FeIn in No. 191
functional: AM05
density of states within about 0.2 eV of the Fermi level: 0.737 states/eV per atom
spin polarisation near the Fermi level: -42.78 %
largest spin moment on one atom: 1.998 μB

MgB2GeO6 in R-3, +4.5% biaxial strain in the (11-20) plane
functional: r²SCAN
calculated smallest direct gap: 4.818 eV

GeBi4Te7 in P-3m1, -1% biaxial strain in the (0001) plane
functional: HSE06
calculated smallest direct gap: 1.030 eV
experimental value: unstrained GeBi4Te7 (P-3m1): band gap = 0.21 eV (powder, temperature dependence of resistivity in the intrinsic region)

Ti6Ni4InGa in I4/mmm
functional: HSE06
calculated band gap: 0.00 eV

Fe$_2$GaV in No. 123
functional: LAK
remark: doubtful: a missing or small moment may come from starting with too little spin, or none
density of states within about 0.2 eV of the Fermi level: 0.094 states/eV per atom

HfSn3SSe7 in P3m1
functional: HLE17
mean electron effective mass: 0.57 electron masses

A15 Ti3Ir in Pm-3n
functional: HSE06
remark: without LO-TO splitting
highest zone-center phonon frequency: 324 cm⁻¹

O$_6$SnTi$_2$ in No. 46
functional: rigid-ion Morse (force field)
shear modulus (Hill average): 8.37 GPa
Young's modulus (Hill average): 22.50 GPa
Poisson's ratio (Hill average): 0.344
longitudinal speed of sound in a polycrystal: 3.277 km/s
transverse speed of sound in a polycrystal: 1.598 km/s
elastic Debye temperature: 206.0 K

In$_4$S$_4$SeTe in No. 44
functional: vdW-DF-cx
remark: doubtful: it includes the strain energy of another functional's geometry
formation energy: -0.52 eV per atom

CdSm$_2$Y in No. 99
functional: PET-OMat-S (machine-learned potential)
bulk modulus: 40 GPa

AgAlLaY in No. 216
functional: PBEsol
elastic Debye temperature: 212.8 K

Y4Au3Cd in P4/mmm
functional: AM05
formation energy: -0.72 eV per atom

Ba$_3$O$_8$Sr in No. 71
functional: r²SCAN
remark: doubtful: the cell and its end members may not have kept one structure
energy of mixing from BaO2 and SrO2 in the I4/mmm structure: 14.16 meV/atom

Cu$_2$Nb in No. 71
functional: PBEsol
volume: 13.5 Å³ per atom

BCo in No. 194, using the PtB cell parameters
functional: HISS
lowest optical phonon at the zone centre (negative if imaginary): -556.0 cm⁻¹

Ni$_2$PSiY in No. 107
functional: HSE06
volume: 14.2 Å³ per atom

Ag$_2$Te in No. 63
functional: HSE06
calculated band gap: 1.20 eV
experimental value: Ag2Te (α, monoclinic, P21/c): band gap = 0.1 eV

In5As4Sb in Imm2
functional: PET-OMAD-S (machine-learned potential)
shear modulus (Hill average): 23.34 GPa
Young's modulus (Hill average): 60.55 GPa
Poisson's ratio (Hill average): 0.297
Vickers hardness (empirical estimate): 3.524 GPa
longitudinal speed of sound in a polycrystal: 3.796 km/s
transverse speed of sound in a polycrystal: 2.038 km/s

BiF$_6$Y in No. 225
functional: r²SCAN
hole mass (harmonic mean over directions): 0.806 m_e

MgO$_3$Si in No. 12
functional: HSE06+BSE
binding energy of the lowest direct exciton: 0.919 eV
energy of the lowest bright exciton: 5.996 eV
refractive index at 589 nm with excitons: 1.701
experimental value: MgO3Si (clinoenstatite): refractive index = 1.654 (at 589 nm, single listed index)

HfMgSc in No. 156
functional: HSE12
elastic constant C13: 13.54 GPa
elastic constant C33: 152.7 GPa
elastic constant C44: 36.94 GPa
Poisson's ratio (Hill average): 0.210
longitudinal speed of sound in a polycrystal: 4.624 km/s
transverse speed of sound in a polycrystal: 2.802 km/s

GeSi$_5$Sn$_2$ in No. 156
functional: PBEsol
volume: 23.6 Å³ per atom

Pt$_5$SbSn in No. 123
functional: r²SCAN
calculated band gap: 0.00 eV

BiGeSbSe4 in R3m
functional: HSE06
remark: doubtful: it includes the strain energy of another functional's geometry
formation energy: -0.24 eV per atom

Pt2Pd3 in I4/mmm
functional: EAM (force field)
remark: without LO-TO splitting
highest zone-center phonon frequency: 197 cm⁻¹

Ge$_2$Si in No. 141, (110) in-plane biaxial strain of +2%
functional: PBEsol on HSE06 bands + spin-orbit coupling
remark: doubtful
electron mobility at 300 K (mean over directions): 2027 cm²/(V s)
electron mobility at 300 K (in the strained plane, on average): 2797 cm²/(V s)
electron mobility at 300 K (normal to the strained plane): 488.2 cm²/(V s)
hole mobility at 300 K (normal to the strained plane): 26340 cm²/(V s)

CdZn5SSe5 in Cm
functional: PBEsol
bulk modulus: 64 GPa

Mo$_5$V$_3$ in No. 229
functional: mBEEF
volume: 14.5 Å³ per atom

S$_3$TeZn$_4$ in No. 8
functional: r²SCAN
formation energy: -0.83 eV per atom

GeSiS2Se2 in C2
functional: DD-PBE0
calculated smallest direct gap: 3.108 eV

zincblende BeSe in No. 216
functional: SOGGA11
static dielectric constant: 7.8

LaNi$_2$P$_2$ in No. 139, at 5 GPa
functional: r²SCAN
resistivity from phonons at 300 K (in the basal plane): 29.61 μΩ cm
resistivity from phonons at 300 K (along c): 17.89 μΩ cm
electron-phonon coupling constant λ: 0.373
electrons' mean free path at 300 K: 7.532 nm
experimental value: LaNi2P2 (I4/mmm) at ambient pressure: resistivity = 152 μΩ cm (polycrystal, 300 K, four-probe ac)